Simulation summary

Hf2FeCo5B2 in P4/mbm by r²SCAN => calculated energy gap 0.00 eV
V2GaAl20 in #227 by r²SCAN => calculated energy gap 0.00 eV
La2FeGaO6 in #14 by HSE => calculated energy gap 3.70 eV
Ba2AlSe3 in #12 by HSE => calculated energy gap 2.02 eV
cadmium hydroxyfluoride in #186 by G0W0 with spin-orbit coupling => calculated energy gap 4.93 eV
InNbMoO7 in #11 by DD-r²SCANH with spin-orbit coupling => calculated energy gap 3.26 eV
LuAlF6 in #148 by HSE => calculated energy gap 9.77 eV
YThO3I in P4/nmm by HSE => calculated energy gap 4.37 eV
Bi2CuO4 in P4/ncc by HSE => calculated energy gap 3.09 eV [lab value: band gap 1.8 eV (p-type)]
CsPa3O2N4 in #164 by HSE => calculated energy gap 2.07 eV
Li6InN3 in #62 by HSE => calculated energy gap 2.61 eV
Cs2TcO3F3 in #186 by DD-r²SCANH with spin-orbit coupling => calculated energy gap 6.66 eV
wurtzite GeSi in P63mc by HSE => calculated energy gap 0.96 eV [lab value: Si0.5Ge0.5 (alloy, amorphous): optical gap 1.45 eV (film, hydrogenated a-Si,Ge:H, about 50 at.% Ge, glow discharge, Tauc plot)]
Sr4Bi2Se in #55 by r²SCAN => calculated energy gap 0.53 eV
Al2GeS4 in P-3m1 by G0W0 with spin-orbit coupling => calculated energy gap 2.34 eV
MgRh2S4 in #227 by evGW0 => calculated energy gap 1.88 eV
AlTiSbO6 in #102 by HSE => calculated energy gap 3.36 eV
NbFeOsAl in #216 by r²SCANh => calculated energy gap 0.77 eV
KZn(NH2)2F in #63 by HSE => calculated energy gap 3.95 eV
K4Ga2O3(O2)2 in #5 by HSE => calculated energy gap 4.07 eV
Mg2BeTe3 in #36 by HSE => calculated energy gap 3.47 eV
cesium tellurite in #150 by HSE => calculated energy gap 4.71 eV
rubidium aluminum tungstate in #164 by DD-r²SCANH with spin-orbit coupling => calculated energy gap 8.38 eV
Li2BaSrP2 in P-3m1 by HSE => calculated energy gap 1.68 eV
La6Nd4Ir23 in #166 by r²SCAN (remark: 4f levels left out) => calculated energy gap 0.00 eV
BiInF6 in R-3 by G0W0 with spin-orbit coupling => calculated energy gap 6.95 eV
Zr3Ta2Ga3C in #63 by r²SCAN => calculated energy gap 0.00 eV
monazite lanthanum phosphate by r²SCAN => calculated energy gap 5.37 eV [lab value: band gap 8.7 eV]
BiGaO3 in #161 by r²SCANh => calculated energy gap 4.34 eV
ordered LiMg0.25Zn0.75N in #215 by r²SCAN => calculated energy gap 1.60 eV
SrCu2SiS4 in #121 by HSE06+D3 => calculated energy gap 2.30 eV [lab value: SrCu2SiS4 (P3121): band gap 3.04 eV (powder, 295 K, diffuse reflectance)]
Sn2GeO6 in #136 by r²SCAN => calculated energy gap 1.77 eV